formula & symmetry & system & functional & remark & result & measured \\
\hline
silver indium selenide & R$\bar{3}$m, No. 166 & - & r²SCAN-L & - & volume per atom 22.9 Å³/atom & AgInSe2 (I-42d): volume 27.27 Å³/atom (diffraction) \\
cubic Ti₃AuN & Pm3̄m, #221 & - & LDA & - & formation energy from the elements -1.24 eV/atom & - \\
Ag6TeSe6 & R-3m & - & r2SCAN & without LO-TO splitting & highest phonon wavenumber at q = 0 (without LO–TO splitting) 204 1/cm & - \\
gallium monoxide & Imm2, No. 44 & +1% uniaxial strain along [010], other dimensions held & vdW-DF3-opt1 & - & strain energy per atom 0.125 meV per atom; σ (uniaxial, tension positive) 0.986 GPa & - \\
Sr$_2$CuO$_2$Br & R$\bar{3}$m, No. 166 & - & PET-OMAD-S (machine-learned potential) & - & stiffness matrix element C44 16.92 GPa; Hill-averaged Poisson ratio 0.333; isotropic aggregate V$_P$ 4.201 km/s; polycrystalline shear wave velocity 2.104 km/s; elastic Debye temperature θ$_D$ 252.0 K & - \\
LaAu$_2$ZnAl & I$\bar{4}$m2, No. 119 & - & r²SCAN+SOC & - & density of states within about 0.2 eV of the Fermi energy 0.613 states/eV per atom & - \\
Pb$_4$SeTe$_3$ & Cmmm, No. 65 & - & PBEsol & - & volume per atom 32.2 Å³/atom & - \\
HfTiCu & I4mm, No. 107 & +1.5% uniaxial strain along [100] & r2SCAN & - & density of states within about 0.2 eV of the Fermi energy 0.524 states/eV per atom; average v$_F$ 3.393 10⁵ m/s; strain energy per atom 1.597 meV per atom; σ (uniaxial, tension positive) 1.997 GPa & - \\
TaNb2RuN4 & P3m1 & - & PBEsol & - & minimum optical phonon frequency ω$_{min}$ at the Γ point (imaginary modes negative) -184.0 1/cm & - \\
Rh$_4$Co & C2/m, No. 12 & - & r2SCAN & - & magnetic moment per atom 0.49 μ_B/atom & - \\
Y$_3$NbO$_7$ & Cmcm, No. 63 & - & SevenNet-l3i5 (machine-learned potential) & - & volume per atom 13.5 Å³/atom & - \\
Ga6N2P2SbAs & P1 & - & PBEsol & - & density of states within about 0.4 eV of the Fermi energy 0.075 states/eV per atom; Voigt–Reuss–Hill shear modulus 51.14 GPa; polycrystalline Young's modulus (Hill) 129.1 GPa; Hill-averaged Poisson ratio 0.262; H$_V$ (empirical estimate) 7.723 GPa; isotropic aggregate V$_P$ 5.444 km/s & - \\